Calculated properties

According to r2SCAN+rVV10, N substituting for O in anti-CdI2-type Ti2O (P-3m1) (1 in 9) has an energy of substitution of 1.52 eV.

According to HSE06, CsTl3Cd2Ti2O8 (P-4) has a median optical transition energy of 7.853 eV.

At the LDA level, Cr substituting for W in C14 Be2W (P63/mmc) (1 in 12) (remark: doubtful: it includes the strain energy of another functional's geometry) shows an energy of substitution of 0.49 eV.

According to r2SCANh, the Ge<sub>Bi</sub> defect in LaBiO<sub>4</sub> (#14) (1/4 substitution) has a calculated HOMO-LUMO energy gap ΔE<sub>HL</sub> of 1.961 eV, a total spin moment per cell of 1 μB and a maximum spin magnetic moment on a single atom of 0.756 μB.

At the HSE06 level, the neutral V<sub>Ge</sub> defect in Cu<sub>2</sub>MnGeS<sub>4</sub> (#31) (cell size N<sub>atoms</sub> = 32) shows a calculated widest gap in the density of states around E<sub>F</sub> of 0.761 eV, a calculated HOMO-LUMO energy gap ΔE<sub>HL</sub> of 0.000 eV, a total spin moment per cell of 16 μB and a maximum spin magnetic moment on a single atom of 4.383 μB. Measurements on undoped Cu2MnGeS4 (orthorhombic wurtz-stannite, Pmn21) find a band gap of 2.21 eV (powder, diffuse reflectance UV-vis-NIR).

According to HSE06, the SrLa<sub>2</sub>Cu<sub>6</sub> (10-10) surface (#191) (19.1 Å thin film) has a work function Φ of 3.21 eV.

At the HSE06 level, the P_i⁰ defect in indium gallium aluminum phosphide InGaAl2P4 (I-4, tetragonal) (32-atom simulation cell, with respect to the elemental phases) (remark: doubtful: it includes the strain energy of another functional's geometry) shows a defect formation enthalpy ΔH<sub>f</sub> of 3.65 eV.

According to HISS, Sc<sub>4</sub>Al<sub>3</sub>N<sub>7</sub> (#8) has a calculated widest gap in the density of states around E<sub>F</sub> of 2.245 eV and a calculated HOMO-LUMO energy gap ΔE<sub>HL</sub> of 2.245 eV.

At the HSE06 level, the BaGa<sub>4</sub> (100) surface (#139) (11.3 Å thin film) (remark: doubtful) shows a density of states within about 0.2 eV of the Fermi energy of 0.411 states/eV per atom.

At the PBEsol level, the S<sub>F</sub> defect (6-fold site) in Rb<sub>3</sub>NiF<sub>7</sub> (#127) (1/28 substitution) shows a total spin moment per cell of 1 μB.

According to BLYP, the Co<sub>Ni</sub> defect in Ti<sub>5</sub>Ni<sub>4</sub>P<sub>4</sub> (#2) (1/8 substitution) (remark: doubtful: it includes the strain energy of another functional's geometry) has an energy of substitution of 0.17 eV.

At the r2SCAN level, a neutral Ge vacancy in Rh2Ga2Ge (P-3m1) (30-atom cell) shows a density of states within about 0.4 eV of the Fermi energy of 0.512 states/eV per atom.

According to SCAN+rVV10, the neutral V<sub>Rh</sub> defect in Li<sub>2</sub>RhGa (#216) (32-atom supercell, referenced to the pure elements) (remark: doubtful: the cell isn't fully relaxed) has a defect formation enthalpy ΔH<sub>f</sub> of 1.35 eV.

According to PBEsol+DMFT, the Hf<sub>2</sub>PdCu (110) surface (#123) (6.9 Å thin film) has a largest long-lived d-shell local moment in the paramagnetic state of 0.045 μB, a largest instantaneous d-electron local moment of 0.842 μB and a quasiparticle mass enhancement of 1.005.

According to MACE-MPA-0 (machine-learned potential), Nb2Co3Zn2 (R-3m) has an atomic volume of 14.3 Å³/atom.

According to r2SCAN+D3(BJ), the In<sub>5</sub>NP<sub>3</sub>As (010) surface (#8) (8.1 Å thin film) has a surface energy σ of 0.79 J/m².